Ba2PtCuSb2 (space group P-6m2), +3% biaxial strain in the (0001) plane | MACE-MPA-0 (machine-learned potential) | cell volume per atom 30.9 A^3/atom
C4H9PO4Te (space group Pc) | r2SCAN+rVV10 | cell volume per atom 11.7 A^3/atom
MgVF5 (space group C2/c) | r2SCAN | cell volume per atom 11.8 A^3/atom
C5H4O3 (space group P21/c), at 4 GPa | rVV10 | cell volume per atom 8.2 A^3/atom; vs experiment: C5H4O3 (P21/c) at ambient pressure: volume 9.97 Å³/atom (120 K, diffraction)